DFT results

## Ga2TiMg [P4/mmm, No. 123], under uniaxial strain of +1.6% in the [001] direction, other dimensions fixed
DFT-LDA results
density of states within about 0.2 eV of the Fermi energy: 0.392 states/eV per atom
⟨vF⟩: 5.128 10⁵ m/s
strain energy: 2.408 meV/atom
uniaxial stress σ (positive in tension): 2.958 GPa

## GeTiO4 [Pmmm, No. 47]
CAM-B3LYP results
calculated lowest direct band-gap energy E_dir: 6.275 eV

## LiIn2BiI6 [R3]
HISS results
volume: 46.1 Å^3/atom

## Nb11Ni [Immm]
r2SCAN+rVV10 results
volume: 17.2 Å^3/atom

## ZnMgSiO4 [Cmc21, No. 36]
DFT (PBEsol) results
enthalpy of formation: -2.30 eV/atom

## Cd4MgTe5 [R3m, No. 160], ε_[1-100] = +2.25%, uniaxial
HSE06 hybrid DFT results
volume: 35.3 Å^3/atom

## GaInCu2Te4 [I-4, No. 82], +1.5% (110) biaxial strain
PBE0 results
calculated electronic band gap: 1.54 eV
expt.: GaInCu2Te4 (alloy, I-42d): band gap 1.27 eV (film, optical absorption)

## B6Ge [R-3m, No. 166]
HISS results
remark: without LO-TO splitting
ω_max(Γ): 1039 1/cm

## V3Mo3Sn2 [R32]
AM05 results
volume: 15.5 Å^3/atom

## NiCo2Nb [P4/mmm, No. 123]
WC results
net magnetic moment μ: 0.19 μB/atom

## Au2RbCsBr2F4 [Cm, No. 8]
HSEsol results
calculated electronic band gap: 2.24 eV

## MoTa4NbC6 [P3m1]
rMS-RPBEl results
volume: 11.0 Å^3/atom

## Cd3Mg [Pm-3m, No. 221]
PET-OMAD-S (machine-learned potential) results
incompressibility: 53 GPa
expt.: Cd3Mg (P63/mmc): bulk modulus 40.1 GPa (Voigt average from measured stiffnesses)

## RhEuSi [P4/nmm, No. 129]
r2SCAN meta-GGA results
polycrystalline shear wave velocity: 2.429 km s⁻¹
Debye temperature ΘD from the average sound velocity: 291.0 K

## Mo5S2Se6Te2 [P3m1, No. 156]
rVV10 results
enthalpy of formation: -0.36 eV/atom

## ZrS [I41md, No. 109]
GFN1-xTB (tight binding) results
remark: without LO-TO splitting
ω_max(Γ): 237 1/cm

## InHf2C [R3m, No. 160]
HSE06 hybrid DFT results
volume: 17.7 Å^3/atom

## SnAu [P6/mmm, No. 191]
DFT (PBEsol) results
volume: 23.6 Å^3/atom
expt.: SnAu (P63/mmc): volume 22.35 Å³/atom (diffraction)

## Mg2Sr2BaO5 [C2/m, No. 12]
DFT (PBEsol) results
min. optical phonon freq. at Γ (imag. as negative): -158.8 1/cm
average ε∞: 4.028
zero-frequency electronic refractive index (directional average): 2.007

## Pt5Co [P-62m, No. 189]
DFT-LDA results
net magnetic moment μ: 0.63 μB/atom

## PdTi2N [R-3m, No. 166]
PET-OMat-S (machine-learned potential) results
incompressibility: 175 GPa

## LiICl2 [P63/mmc, No. 194]
PET-OMAD-S+D3(BJ) (machine-learned potential) results
enthalpy of formation: -1.18 eV/atom

## BaLi4P2 [R-3m, No. 166]
r2SCANh results
calculated electronic band gap: 1.53 eV

## ZnSrSO5 [C2/c, No. 15]
PET-OMat-S (machine-learned potential) results
volume: 11.5 Å^3/atom

## ZnCuAgSiSe4 [I-4, No. 82]
HSE12 results
calculated electronic band gap: 1.82 eV

## HfS2 [Pnma]
HSE06 hybrid DFT results
remark: without LO-TO splitting
ω_max(Γ): 373 1/cm
expt.: HfS2 (P-3m1): highest zone-centre phonon 336 cm⁻¹ (single crystal, Raman scattering)

## BaAuIn [P-6m2], on the lattice of BaPdIn
r2SCAN meta-GGA results
mean nearest-neighbour distance: 3.015 Å
mean distance d_avg of the 3 nearest atoms from the Au site: 2.717 Å

## SnAu2GeTe4 [Fmm2, No. 42]
optB88-vdW results
volume: 33.8 Å^3/atom

## CuAl2-type NiTa2
EAM (force field) results
volume: 15.4 Å^3/atom
expt.: volume 15.69 Å³/atom (diffraction)

## IrNaS2 [P3m1, No. 156]
DSH results
calculated lowest direct band-gap energy E_dir: 2.616 eV

## YLiSeTe [R3m, No. 160]
PET-MAD-S 1.6 (machine-learned potential) results
volume: 25.8 Å^3/atom

## Ag2RbK3Sb2 [Pm, No. 6]
r2SCAN meta-GGA results
min. optical phonon freq. at Γ (imag. as negative): 51.76 1/cm